Computed values

HSE06 hybrid DFT gives a 2D sheet of HfZrS4 (No. 12) (1L) a calculated minimum direct band gap of 1.940 eV.

In the lab, Ta2O5 (Amm2) shows a band gap of 4.0 eV (powder, diffuse reflectance). r2SCAN meta-GGA predicts that Ta2O5 (ditantalum pentoxide) (No. 59) has a calculated minimum direct band gap of 3.516 eV.

DFT (PBEsol) gives the (010) surface of Ag2O3 (Fdd2) (12.8 Å film) a calculated minimum direct band gap of 0.329 eV.

DFT-LDA predicts that a 2D sheet of Zr3S4Se2 (No. 12) (1L) has a calculated minimum direct band gap of 0.803 eV.

When GaTe0.5Se0.5 (alloy, monoclinic, C2/m) is measured, the band gap is 1.8 eV (nanostructure, photoluminescence). PBE+D3(BJ) predicts that a 2D sheet of Ga2TeSe (No. 186) (1L) has a calculated minimum direct band gap of 1.276 eV.

HSE06@PBE predicts that WMoSeTe3 (No. 11) has a calculated minimum direct band gap of 1.292 eV.

PBE+D4 gives the (11-20) surface of LiAlS2 (R3m) (7.6 Å film) a calculated minimum direct band gap of 2.608 eV.

PBE0@PBE gives a sheet of SnGeS4 (P2/m) (1 layer) a calculated minimum direct band gap of 2.607 eV.

HSE06@PBE gives Al2GeSiO7 (No. 8) a calculated minimum direct band gap of 5.572 eV.

DFT (PBEsol) predicts that the (100) surface plane of Mg5Se2Te3 (No. 12) (9.2-Å-thick slab) has a calculated minimum direct band gap of 1.535 eV.

When WSSe (alloy, P63/mmc) is measured, the optical gap is 1.77 eV (1 layer, micro-photoluminescence peak). SCAN predicts that WSSe (No. 164) has a calculated minimum direct band gap of 1.760 eV.

In the lab, bulk ZnGeN2 (Pna21) shows a band gap of 3.2 eV. DFT-LDA predicts that the (010) surface plane of ZnGeN2 (zinc germanium dinitride) (No. 14) (6.4-Å-thick slab) has a calculated minimum direct band gap of 1.652 eV.

r2SCAN meta-GGA gives HfZrO4 (hafnium zirconate) (No. 59) a calculated minimum direct band gap of 4.711 eV.

DFT (PBEsol) gives the (001) surface plane of HfOS (hafnium oxysulfide) (No. 198) (8.4-Å-thick slab) a calculated minimum direct band gap of 2.392 eV.

revPBE gives the (10-10) surface of MgCd2Se3 (P63mc) (11.3 Å film) a calculated minimum direct band gap of 1.542 eV.

When NbNO (P21/c) is measured, the optical gap is 2.1 eV (at an unstated temperature, on a film). PBE0@PBE gives the (001) surface plane of baddeleyite-type NbNO (No. 14) (10.2-Å-thick slab) a calculated minimum direct band gap of 3.626 eV.